Simulation summary

[PET-OMat-S (machine-learned potential)] LiNbO3-type lithium metatantalate, neutral Ta-on-Li antisite (Ta_Li), 40-atom cell, from the pure elements: defect formation energy = 3.7 eV
[GGA-PBEsol] willemite-II trisilicon tetranitride in I-43d, #220, neutral interstitial N (N_i), 28-atom cell: total magnetization of the cell = 1 μ_B, maximum local spin moment = 0.216 μ_B
[LDA] monoclinic Au2P3TeI2 in Pm, #6: near-Fermi-level density of states (DOS, window half-width ≈ 0.4 eV) = 0.450 states/eV per atom
[GGA-PBEsol] γ-TiCu in P4/nmm, (001) surface, 17.5 Å film: near-Fermi-level density of states (DOS, window half-width ≈ 0.2 eV) = 0.937 states/eV per atom
[PBE+D3(BJ)] monoclinic NbSnS2Se2 in Cm, #8, nanosheet, 1 layer (remark: doubtful): vacuum work function = 5.3 eV
[GGA-PBE] 3C-SiC in F-43m, (110) surface, 9.2 Å film, hydrogen-capped: electron affinity (EA) = 3.1 eV
[PET-OMAD-S+D3(BJ) (machine-learned potential)] bromargyrite (silver monobromide): V/N = 22 Å³ per atom [lab value: volume 24.07 Å³/atom (diffraction)]
[PBE0@PBE] tetragonal LiO4I in I41/a, #88, nanosheet, 2 layers: computed bandgap = 4.8 eV
[r²SCAN] monoclinic HfNb8N9 in C2, #5, middle pair: E_int of the pair (< 0 for attraction) = 0.063 eV
[r²SCAN] rhombohedral Ti8C5 in R-3m, #166: near-Fermi-level density of states (DOS, window half-width ≈ 0.4 eV) = 0.467 states/eV per atom
[GGA-PBEsol] orthorhombic MoGeSi in Pnma, #62, (100) slab, 9.3 Å film: vacuum work function = 5.0 eV
[r²SCAN] ZrSnSe4 in C2/m (remark: doubtful: it includes the strain energy of another functional's geometry): ΔE_f = -0.9 eV/atom